DFT results

* BCoW (No. 62), compare: mixture: RPBE GGA-RPBE atomic volume 10.43 Å3/atom, ΔEf (RPBE) -0.411 eV atom⁻¹; vs measured: volume = 10.20 Å³/atom (diffraction)
* Ge5Li5Mg3Pd5 (No. 160), compare: mixture: RPBE GGA-RPBE atomic volume 16.47 Å3/atom, ΔEf (RPBE) -0.490 eV atom⁻¹
* Al2Ba (No. 227), compare: elements: RPBE GGA-RPBE atomic volume 26.49 Å3/atom, ΔEf (RPBE) -0.187 eV atom⁻¹
* Ca2SbSn5 (No. 123), compare: mixture: RPBE GGA-RPBE atomic volume 28.39 Å3/atom, ΔEf (RPBE) -0.343 eV atom⁻¹
* aluminum arsenate (No. 109), compare: structure: RPBE GGA-RPBE atomic volume 9.59 Å3/atom, ΔEf (RPBE) -1.687 eV atom⁻¹; vs measured: AlAsO4 (P3121): volume = 13.66 Å³/atom (diffraction), formation enthalpy = -1431.1 kJ/mol (298.15 K)
* gamma''-NbNi3 (I4/mmm), compare: structure: RPBE GGA-RPBE atomic volume 12.69 Å3/atom, ΔEf (RPBE) -0.293 eV atom⁻¹; vs measured: volume = 12.14 Å³/atom (diffraction); NbNi3 (Pmmn): formation enthalpy = -130 kJ/mol (give or take 0.049, by calorimetry)
* ordered Ga0.5Al0.5Cl2 (No. 88), compare: mixture: RPBE GGA-RPBE atomic volume 42.37 Å3/atom, ΔEf (RPBE) -1.324 eV atom⁻¹
* BiIn3Li (No. 99), compare: mixture: RPBE GGA-RPBE atomic volume 27.20 Å3/atom, ΔEf (RPBE) -0.141 eV atom⁻¹